{"compound": "trirutile NiTa2O6", "method": "vdW-DF-cx", "enthalpy of formation [eV/atom]": -2.4}
{"compound": "Ni2Si", "space_group": "#62", "method": "OFR2", "lattice constant a [Å]": 4.939, "lattice parameter b [Å]": 3.692, "unit-cell parameter c [Å]": 6.997, "observed": "a = 4.992 Å (orthorhombic Pnma, Pnma setting, diffraction, on the paper's own axes)"}
{"compound": "CdSb-type ZnAs", "method": "DFT (PBEsol)", "V/N [Å³ per atom]": 19, "observed": "volume = 19.49 Å³/atom (300 K, diffraction)"}
{"compound": "beta-HfB2O5", "method": "optB88-vdW", "incompressibility [GPa]": 230, "observed": "bulk modulus = 223 GPa (single crystal, synchrotron single-crystal X-ray diffraction in a diamond anvil cell)"}
{"compound": "half-Heusler HfPtSn", "method": "optB86b-vdW", "lattice constant a [Å]": 6.339, "observed": "a = 6.31 Å (diffraction)"}
{"compound": "BIBO (BiB3O6)", "method": "revTPSS", "calculated band gap [eV]": 4.1, "observed": "band gap = 4.55 eV (single crystal)"}
{"compound": "Li(H2SeO3)(HSeO3)", "space_group": "#7", "system": "at the r2SCAN geometry", "method": "HSE06 with spin-orbit coupling", "calculated band gap [eV]": 5.8, "observed": "optical gap = 4.9 eV (single crystal, 293 K, optical absorption edge)"}
{"compound": "HT-LiCoO2", "method": "HSE06+D3", "incompressibility [GPa]": 181, "observed": "bulk modulus = 149 GPa (powder, high-pressure X-ray diffraction)"}
{"compound": "Pt", "method": "DFT-LDA", "incompressibility [GPa]": 308, "observed": "bulk modulus = 278 GPa"}
{"compound": "ottemannite Sn2S3", "method": "PBE+D3", "lattice constant a [Å]": 8.788, "lattice parameter b [Å]": 3.785, "unit-cell parameter c [Å]": 13.818, "observed": "a = 8.878, b = 3.751, c = 14.02 Å (diffraction, on the paper's own axes)"}
{"compound": "fluorite-type PbF2", "method": "BEEF-vdW", "V/N [Å³ per atom]": 19, "observed": "volume = 18.02 Å³/atom (diffraction)"}
{"compound": "orthoferrite TmFeO3", "method": "r2SCAN+D3", "enthalpy of formation [eV/atom]": -2.9}
{"compound": "skutterudite CeFe4P12", "method": "rVV10", "V/N [Å³ per atom]": 14}
{"compound": "CrOCl", "space_group": "#59", "method": "r2SCAN0", "calculated smallest direct gap [eV]": 5.06, "observed": "band gap = 2.8 eV"}
{"compound": "gamma'-MoC", "method": "rev-vdW-DF2", "V/N [Å³ per atom]": 10}
{"compound": "Nb2AlC MAX phase", "space_group": "#194", "method": "DFT (PBEsol)", "polycrystalline shear modulus G [GPa]": 122, "orientation-averaged Young's modulus [GPa]": 300, "Poisson coefficient ν in the isotropic approximation": 0.229, "second-order elastic constant C11 [GPa]": 332, "second-order elastic constant C12 [GPa]": 96.9, "second-order elastic constant C13 [GPa]": 124, "observed": "shear modulus = 117 GPa, Young's modulus = 286 GPa (polycrystal, ultrasonic speeds of sound), Poisson's ratio = 0.21"}
{"compound": "chrysoberyl (BeAl2O4)", "method": "r2SCAN meta-GGA", "static εr": 9, "observed": "static permittivity = 8.93 (chrysoberyl)"}
{"compound": "ZrCl3", "space_group": "#193", "method": "r2SCAN0", "enthalpy of formation [eV/atom]": -2.1, "observed": "ZrCl3 (phase not stated): formation enthalpy = -171 kcal/mol (298 K)"}
{"compound": "calcite-type CoCO3", "method": "optB86b-vdW, Reuss's bound, as under hydrostatic pressure", "incompressibility [GPa]": 125, "observed": "bulk modulus = 125 GPa (calcite structure, powder, 300 K, high-pressure energy-dispersive XRD)"}
{"compound": "La2Zr2O7", "space_group": "Fd-3m", "method": "revPBE", "incompressibility [GPa]": 149, "observed": "bulk modulus = 171 GPa (pyrochlore, 298 K, value for fully dense material, ultrasonic pulse-echo)"}
{"compound": "CoB", "space_group": "Pnma", "method": "MACE-MPA-0 (a learned potential that was trained on PBE), at its own relaxed structure and not DFT's", "enthalpy of formation [eV/atom]": -0.4}
{"compound": "zincblende CdS", "method": "rVV10", "enthalpy of formation [eV/atom]": -0.7, "observed": "formation enthalpy = -147.6 kJ/mol, or -0.7651 eV/atom (powder, 298 K, oxide melt drop solution calorimetry)"}
{"compound": "Sr2SnSe5", "space_group": "P21212", "method": "BEEF-vdW", "lattice constant a [Å]": 12.334, "lattice parameter b [Å]": 16.976, "unit-cell parameter c [Å]": 8.806, "observed": "a = 12.057, b = 16.583, c = 8.639 Å (293 K, diffraction, on the paper's own axes)"}
{"compound": "Heusler Ni2MnSn", "method": "HSE06 hybrid DFT", "total magnetic moment per atom [μ_B/atom]": 1.2, "observed": "saturation moment per atom = 1.05 μB (L2_1 Heusler)"}